r2SCAN+rVV10 gives CuAlI4 (I-4) a volume of 35.3 Å^3/atom.
Experimentally, TiPd3 (Pm-3m) has a volume of 13.94 Å³/atom (diffraction). DFT-r2SCAN predicts that L12 TiPd3 (#221) has a volume of 14.8 Å^3/atom.
DFT-PBEsol predicts that rhombohedral Li2CaCu2As2 (#166) has a volume of 16.3 Å^3/atom.
DFT-r2SCAN gives tetragonal CsRuPt3P2 (#139) a volume of 20.7 Å^3/atom.
DFT-r2SCAN predicts that trigonal ordered LuCuSe0.5S1.5 (#156) has a volume of 20.0 Å^3/atom.
DFT-r2SCAN predicts that rhombohedral CaMgS2 (#166) (non-spin-polarized) has a volume of 20.2 Å^3/atom.
DFT-r2SCAN gives triclinic Ni7CuP16 (#2) a volume of 14.8 Å^3/atom.
r2SCAN+rVV10 predicts that triclinic ordered Ba0.5Ca0.5Cl4 (#2) has a volume of 28.5 Å^3/atom.
DFT-r2SCAN gives orthorhombic Ra2MoO5 (#33) a volume of 16.6 Å^3/atom.
DFT-r2SCAN gives orthorhombic LuNiCd5 (#63) a volume of 20.7 Å^3/atom.
r2SCAN+rVV10 gives trigonal In2TaIF6 (#147) a volume of 22.4 Å^3/atom.
r2SCAN+rVV10 predicts that orthorhombic SbTeBr (#62) has a volume of 32.8 Å^3/atom.